[PBE] trigonal BiO3Sc (P3m1, no. 156): volume per atom = 13.8 A^3/atom; vs lab value: BiO3Sc (C2): volume = 13.73 Å³/atom (diffraction)
[SevenNet-l3i5 (machine-learned potential)] tetragonal GeIrRuSi (P4mm, no. 99), +1% biaxial strain in the (001) plane: volume per atom = 14.0 A^3/atom
[r2SCAN] AuGa3 (Pm-3n), at 2.5 GPa: volume per atom = 17.1 A^3/atom
[PBEsol] NbMo (Cmmm): volume per atom = 16.4 A^3/atom
[vdW-DF-cx] wurtzite BiGa, at 2 GPa: volume per atom = 31.3 A^3/atom
[MACE-MPA-0 (machine-learned potential)] tetragonal O6RuSr2Ti (P4/mmm, no. 123), at 8 GPa: volume per atom = 11.9 A^3/atom
[PBEsol] Au4AgIn2Sn (Pmm2): volume per atom = 20.0 A^3/atom
[PET-OMAD-S (machine-learned potential)] trigonal Al2Ga3N6Y (P3m1, no. 156): volume per atom = 12.0 A^3/atom
[AM05] Ti3Nb3C4Si2 (P3m1): volume per atom = 12.3 A^3/atom
[PBE+D3(BJ)] PtSeTe (P3m1), at 1 GPa: volume per atom = 21.4 A^3/atom
[PBEsol] trigonal CdMg4O6Zn (P-3m1, no. 164): volume per atom = 10.0 A^3/atom
[SevenNet-l3i5 (machine-learned potential)] tetragonal Al5CuW2 (P4/mmm, no. 123): volume per atom = 14.7 A^3/atom
[LDA] δ′-NbN (P63/mmc): volume per atom = 10.5 A^3/atom; vs lab value: volume = 10.55 Å³/atom (diffraction)
[LDA] rhombohedral ordered InSe0.5S0.5 (R3m, no. 160): volume per atom = 26.7 A^3/atom
[PBEsol] Ga3SbAs2 (P3m1): volume per atom = 24.6 A^3/atom
[SevenNet-0 (machine-learned potential)] Nb7Pt6 (R-3m): volume per atom = 17.2 A^3/atom
[PBE+U] rhombohedral Ag5F8Ni (R-3m, no. 166): volume per atom = 16.5 A^3/atom
[PET-MAD-S 1.6 (machine-learned potential)] rhombohedral BHfNTi (R3m, no. 160): volume per atom = 11.7 A^3/atom
[RPBE] orthorhombic ordered GaP0.75Sb0.25 (Amm2, no. 38), +1.5% uniaxial strain along [100]: volume per atom = 24.4 A^3/atom
[PBE] rhombohedral AlCr2O6V (R3, no. 146) (remark: not the ground state): volume per atom = 9.7 A^3/atom
[PBEsol] monoclinic GeN2Zn (P21/c, no. 14), -0.75% biaxial strain in the (001) plane: volume per atom = 11.9 A^3/atom; vs lab value: unstrained GeN2Zn (Pna21): volume = 11.40 Å³/atom (diffraction)
[LDA] BiNbBr8 (C2/m), -1.5% biaxial strain in the (001) plane: volume per atom = 27.5 A^3/atom
[PET-MAD-S 1.6 (machine-learned potential)] hexagonal O2Si (P6422, no. 181), -0.8% biaxial strain in the (0001) plane: volume per atom = 13.6 A^3/atom; vs lab value: unstrained O2Si (P6222): volume = 13.23 Å³/atom (diffraction)
[SevenNet-0 (machine-learned potential)] tetragonal Se4SnZr (I-4, no. 82), +1.5% biaxial strain in the (110) plane: volume per atom = 34.0 A^3/atom
[MEAM (force field)] MnFe2Co (R-3m), -1% uniaxial strain along [11-20]: volume per atom = 11.7 A^3/atom
[PBE] tetragonal Al2Zn (I4/mmm, no. 139), at 4 GPa: volume per atom = 15.4 A^3/atom
[LDA] trigonal Bi2Te (P-3m1, no. 164), +0.75% biaxial strain in the (0001) plane: volume per atom = 33.1 A^3/atom
[EAM (force field)] orthorhombic Al4Ni2TaTi (Pmm2, no. 25) (remark: doubtful: it relaxed to a cell whose proportions differ from the given one's by over 8%): volume per atom = 15.6 A^3/atom
[PBE] orthorhombic CN3Ti3V (Amm2, no. 38): volume per atom = 9.5 A^3/atom
[optB88-vdW] LuHgSn (F-43m): volume per atom = 26.8 A^3/atom
[MEAM (force field)] B2 CoFe, -1% biaxial strain in the (001) plane: volume per atom = 11.6 A^3/atom; vs lab value: unstrained CoFe (Pm-3m): volume = 11.66 Å³/atom (diffraction)
[r2SCAN] cubic perovskite CaO3Ti: volume per atom = 11.5 A^3/atom; vs lab value: CaO3Ti (Pnma): volume = 11.17 Å³/atom (298 K, diffraction)